Nb29N50 (Amm2) was studied in DFT (r2SCAN) (remark: the magnetic order is undecided), where its magnetic moment equals 0.04 μB/atom. Within hybrid DFT (HSE06), B2LaO6Sc (P21, No. 4) is found to have a calculated direct band gap of 6.31 eV. Within DFT (r2SCAN), Ba5F2Nb16O23 (I4/mmm, No. 139) is found to have a cell volume per atom of 13.7 A^3/atom. Zn13AlO14 (P3) was studied in DFT (r2SCAN), where its incompressibility equals 147 GPa. Al2LiRh (Cmcm, No. 63) was studied in DFT (r2SCAN), where its shear elastic modulus equals 75 GPa and its tensile modulus equals 185 GPa. Within r2SCAN+rVV10, AgHf2HgZr4(210) (Pmmm, No. 47) is found to have an E_vac − E_F of 3.80 eV. Within DFT (PBEsol), the (2-1-13) surface of NaLiHfZr3N6 (P3112) is found to have a surface energy per unit area of 1.33 J/m2. Within DFT (r2SCAN), CHfTa2(10-14) (R-3m, No. 166) is found to have an E_vac − E_F of 4.38 eV. Within HSE06, with the vacuum from r2SCAN+rVV10, As2NbO10V(001) (P4/n, No. 85) is found to have an E_vac − E_CBM (HSE06, most stable face) of 6.28 eV. Within DFT (r2SCAN), AcNb3O9 (P212121, No. 19) is found to have an incompressibility of 167 GPa. AsBBi4Ge4O18 (P-1, No. 2) was studied in hybrid DFT (HSE06), where its magnetic moment equals 0.00 μB/atom. Within r2SCAN+rVV10, Si4B2O11 (C2/m) is found to have a heat of formation of -2.82 eV/atom. Ba5Fe4O12Sr (Cmmm, No. 65) was studied in r2SCAN+U, where its magnetic moment equals 0.00 μB/atom. Within DFT (r2SCAN), Th3Co (Pnma) is found to have a magnetic moment of 0.00 μB/atom. Within DFT (r2SCAN), CuHgPS4(310) (Pna21, No. 33) is found to have a surface energy per unit area of 0.14 J/m2. InMgSi2Te6 (R3, No. 146) was studied in r2SCAN+rVV10, where its heat of formation equals -0.33 eV/atom. Within r2SCAN+rVV10, C24Ga4Li11 (P-3m1, No. 164) is found to have a density of 2.63 g/cm3, an energy relative to the most stable decomposition products of 34 meV atom⁻¹, a cohesive energy per atom of 5.59 eV/atom and an electronic DOS g(E_F) of 0.15 per eV per atom. Within DFT (r2SCAN), NiPb15S32(22-1) (C2, No. 5) (no spin) (remark: may be polar) is found to have a surface energy per unit area of 0.29 J/m2. Within hybrid DFT (HSE06), calcite-type AlBO3 (R-3c) is found to have a calculated direct band gap of 8.05 eV. Within DFT (r2SCAN), NaGdGe38Se8S32 (P1) (remark: the magnetic order is undecided) is found to have a largest local moment of 6.97 Bohr magnetons, a magnetization of 0.04 T and a FM stabilisation energy against the most favourable competing order of 0.0 meV per magnetic atom. Within DFT (r2SCAN), AgGe10O16 (C2, No. 5) is found to have a cell volume per atom of 11.7 A^3/atom. Within hybrid DFT (HSE06), KCuZrSe3 (Cmcm) is found to have a calculated direct band gap of 1.04 eV, a calculated E_g (with SOC) of 0.98 eV, a density of 4.85 g/cm3 and an energy relative to the most stable decomposition products of -47 meV atom⁻¹. Measurements on it find a band gap of 0.9 eV (powder, diffuse reflectance). Within DFT (r2SCAN), Be7Mg2Pd9 (Cmmm, No. 65) is found to have a density of 8.09 g/cm3, an energy relative to the most stable decomposition products of 35 meV atom⁻¹, a cohesive energy per atom of 4.29 eV/atom and an electronic DOS g(E_F) of 0.24 per eV per atom. NNb (P-62m, No. 189) was studied in DFT (PBEsol), where its magnetic moment equals 0.00 μB/atom. Within DFT (r2SCAN), BOsZr(10-11) (P-62m, No. 189) is found to have a surface energy per unit area of 2.99 J/m2. Cs3H6Lu(11-1) (P21/c, No. 14) was studied in HSE06, as a correction to r2SCAN (remark: about 1.1 eV more on a face of like energy), where its electron affinity χ calculated with HSE06 equals 0.36 eV and its HSE06 ionization potential of the most stable surface equals 4.20 eV. Within DFT (r2SCAN), Al2MgO8Si2 (Cmce, No. 64) is found to have a density of 3.63 g/cm3, an energy relative to the most stable decomposition products of 69 meV atom⁻¹ and a cohesive energy per atom of 6.24 eV/atom. Pb4ZrTiO12 (Cmmm) was studied in DFT (r2SCAN), where its ε_elec from r2SCAN equals 6.06. CsNaLa2Th5Sb8 (P2/m) was studied in r2SCAN+rVV10, where its density equals 7.30 g/cm3, its energy relative to the most stable decomposition products equals 33 meV atom⁻¹, its cohesive energy per atom equals 4.88 eV/atom and its electronic DOS g(E_F) equals 0.41 per eV per atom. Co8Ga4GeSc18Si (P4/mmm, No. 123) was studied in DFT (r2SCAN), where its incompressibility equals 83 GPa. Within hybrid DFT (HSE06), PdXe35 (P-6m2) is found to have a calculated band gap of 2.54 eV. Within r2SCAN+rVV10, CuLaSb2 (P4/nmm, No. 129) is found to have a calculated band gap of 0.00 eV. Measurements on it find a band gap of 0 eV (a metal, no gap).